Simulation summary

## Mg₄Na₄Sb₃P (No. 8)
MACE-MPA-0 (machine-learned potential) results
bulk elastic modulus: 26 GPa

## Mo3CP2 (R32)
PET-MAD-S 1.6 (machine-learned potential) results
bulk elastic modulus: 241 GPa

## Li2Al2Si3GeO12 (P1)
SevenNet-0 (machine-learned potential) results
bulk elastic modulus: 120 GPa

## Mg2GeSiN4 (Pc)
MACE-MPA-0 (machine-learned potential) results
bulk elastic modulus: 156 GPa

## Co₂CdSb₂P₆O₂₄ (No. 148)
PET-OMat-S (machine-learned potential) results
bulk elastic modulus: 71 GPa

## ZnMgAl₄O₈ (No. 216)
PBE+D3 results
bulk elastic modulus: 184 GPa

## Zn4Se3Te (P3m1)
PET-OMat-S (machine-learned potential) results
bulk elastic modulus: 51 GPa

## ZnCd3SSeTe2 (Pmm2)
Stillinger-Weber (force field) results
bulk elastic modulus: 53 GPa

## AlInScN₃ (No. 156)
DFT (PBE) results
bulk elastic modulus: 197 GPa

## SnTiS₄ (No. 74)
DFT (LDA) results
bulk elastic modulus: 46 GPa

## Eu₄SeS₃ (No. 221)
MACE-MPA-0 (machine-learned potential) results
bulk elastic modulus: 49 GPa

## Cd2Zn2Se3Te (Cm)
Stillinger-Weber (force field) results
bulk elastic modulus: 60 GPa

## Ta₂ZrSi₉C₁₂ (No. 157)
SevenNet-l3i5 (machine-learned potential) results
bulk elastic modulus: 192 GPa

## Al₂GaAs₂Sb (No. 156)
DFT (PBEsol) results
bulk elastic modulus: 63 GPa

## Bi₈O₈TeSe₃ (No. 12)
DFT (PBEsol) results
bulk elastic modulus: 85 GPa

## CaCdMgO₃ (No. 12)
SevenNet-0 (machine-learned potential) results
bulk elastic modulus: 99 GPa

## MoCr₂Si (No. 40)
MACE-MPA-0 (machine-learned potential) results
bulk elastic modulus: 241 GPa

## 3C-SiC
DFT (PBE) results
bulk elastic modulus: 212 GPa
observed: bulk modulus 210 GPa (β (cubic))

## diamond cubic Sn
PET-OMat-S (machine-learned potential) results
bulk elastic modulus: 34 GPa
observed: bulk modulus 42.5 GPa (semiconducting form)

## InScGeSiO₇ (No. 1)
SevenNet-l3i5 (machine-learned potential) results
bulk elastic modulus: 139 GPa

## Al₂GaInO₆ (No. 146)
MACE-MPA-0 (machine-learned potential) results
bulk elastic modulus: 195 GPa

## Y2SiGeO7 (Cm)
DFT (PBEsol) results
bulk elastic modulus: 134 GPa

## AgCu (R-3m)
PET-OMAD-S (machine-learned potential) results
bulk elastic modulus: 132 GPa

## Zn4Te2SeS (P-42m)
Stillinger-Weber (force field) results
bulk elastic modulus: 82 GPa

## WMoN2 (P3m1)
DFT (PBEsol) results
bulk elastic modulus: 305 GPa

## GaAl₃Pt₂ (No. 224)
DFT (PBEsol) results
bulk elastic modulus: 140 GPa

## Fe₂Mn (No. 69)
PET-OMat-S (machine-learned potential) results
bulk elastic modulus: 168 GPa

## Bi2Te3 (R-3m)
DFT (LDA) results
bulk elastic modulus: 45 GPa
observed: bulk modulus 28.1 GPa (powder, equation-of-state fit below 3.2 GPa)

## TiNbSi4 (F222)
DFT (PBEsol) results
bulk elastic modulus: 169 GPa

## SnLi₄Ge₃N₄O₄ (No. 1)
MACE-MPA-0 (machine-learned potential) results
bulk elastic modulus: 76 GPa

## Mo₂W₂TeS₃Se₄ (No. 6)
PET-OMAD-S+D3(BJ) (machine-learned potential) results
bulk elastic modulus: 69 GPa

## Sc₄C₃N (No. 221)
MACE-MPA-0 (machine-learned potential) results
bulk elastic modulus: 155 GPa